{"formula": "GaAlAsBi", "sg": "I2_12_12_1, orthorhombic", "xc": "PBE0", "calculated smallest direct gap [eV]": 1.160}
{"formula": "HfSi2O6", "sg": "C222", "case": "-1% uniaxial strain along [010]", "xc": "HSE06@PBE", "calculated smallest direct gap [eV]": 6.886}
{"formula": "ordered Mg0.25Zn0.75O", "sg": "Amm2, orthorhombic", "case": "-3% axial strain along [010] at fixed cross-section", "xc": "HSE06@PBE", "calculated smallest direct gap [eV]": 3.027, "experiment": "Mg0.25Zn0.75O (alloy, wurtzite, P63mc): band gap = 3.8 eV (film, 300 K, optical absorption)"}
{"formula": "Li2Sr2Mg2O5", "sg": "P-3m1, trigonal", "xc": "DFT-PBE", "calculated smallest direct gap [eV]": 3.631}
{"formula": "H4NF", "sg": "P63mc", "case": "-1% biaxial strain in the (0001) plane", "xc": "DFT-PBEsol", "calculated smallest direct gap [eV]": 6.871}
{"formula": "Ba2ZrPbO6", "sg": "P4/mmm", "xc": "DFT-r2SCAN", "calculated smallest direct gap [eV]": 1.893}
{"formula": "ordered AlP0.5Sb0.5", "sg": "R3m, rhombohedral", "case": "strained +2.4% in shear between [1-100] and [11-20]", "xc": "DFT-PBE", "calculated smallest direct gap [eV]": 0.216}
{"formula": "ordered Zr0.75Hf0.25O2", "sg": "P4/mmm, tetragonal", "case": "P = 3 GPa", "xc": "HSE06@PBE", "calculated smallest direct gap [eV]": 5.452}
{"formula": "ordered Cd0.5Zn0.5S", "sg": "P3m1, trigonal", "case": "+2.4% isotropic strain within the (10-10) plane", "xc": "mBJ", "calculated smallest direct gap [eV]": 2.431}
{"formula": "ordered Cd0.25Zn0.75O", "sg": "Pm, monoclinic", "xc": "DFT-HSE06", "calculated smallest direct gap [eV]": 1.922, "experiment": "Cd0.25Zn0.75O (alloy, P63mc): band gap = 2.46 eV (film, near-band-edge luminescence)"}
{"formula": "InGaAl3P5", "sg": "Imm2", "case": "on the lattice of InGaAl3As5", "xc": "revPBE+D3(BJ)", "calculated smallest direct gap [eV]": 1.330}
{"formula": "Ba2ZrSnO6", "sg": "Fm-3m, cubic", "xc": "rSCAN", "calculated smallest direct gap [eV]": 4.819, "experiment": "BaZr0.5Sn0.5O3 (alloy, Pm-3m): band gap = 4.2 eV (UV-vis diffuse reflectance at room temperature)"}
{"formula": "2H-GaP", "case": "P = 1.5 GPa", "xc": "r2SCAN+rVV10", "calculated smallest direct gap [eV]": 1.793, "experiment": "GaP (P63mc): band gap = 2.19 eV (nanostructure, film, 10 K, photoluminescence excitation)"}
{"formula": "ZrSi2N4", "sg": "Cc, monoclinic", "xc": "DFT-PBEsol", "calculated smallest direct gap [eV]": 1.845}
{"formula": "HfTiO4", "sg": "I-4m2", "case": "at 10 GPa", "xc": "GW (G0W0@PBE)", "calculated smallest direct gap [eV]": 4.470}
{"formula": "ordered Sc0.8Al0.2N", "sg": "C2/m, monoclinic", "xc": "DFT-PBE", "calculated smallest direct gap [eV]": 1.303}
{"formula": "Sn2ZrTiO6", "sg": "Amm2", "xc": "mBJ", "calculated smallest direct gap [eV]": 2.378}
{"formula": "AuGaCl4", "sg": "C2/m", "case": "at 2 GPa", "xc": "DFT-HSE06", "calculated smallest direct gap [eV]": 3.708}
{"formula": "CsLuSn2O6", "sg": "Amm2, orthorhombic", "case": "P = 1.5 GPa", "xc": "optB88-vdW", "calculated smallest direct gap [eV]": 1.602}
{"formula": "O3-NaScO2", "sg": "R-3m", "xc": "GW (G0W0@PBE)", "calculated smallest direct gap [eV]": 6.920}
{"formula": "ordered In0.5Ga0.5P", "sg": "Pmn2_1, orthorhombic", "xc": "optB88-vdW", "calculated smallest direct gap [eV]": 0.669, "experiment": "In0.5Ga0.5P (alloy, F-43m): band gap = 1.9 eV (295 K)"}
{"formula": "Cd2HgF6", "sg": "P-3m1, trigonal", "case": "+3% biaxial (0001) strain at constant perpendicular cell length", "xc": "HSE06@PBE", "calculated smallest direct gap [eV]": 3.911}
{"formula": "KScF4", "sg": "I-4m2, tetragonal", "xc": "HSE03", "calculated smallest direct gap [eV]": 8.050}
{"formula": "CdZnW2O8", "sg": "P2, monoclinic", "case": "-0.8% isotropic strain within the (100) plane", "xc": "DFT-PBEsol", "calculated smallest direct gap [eV]": 2.966}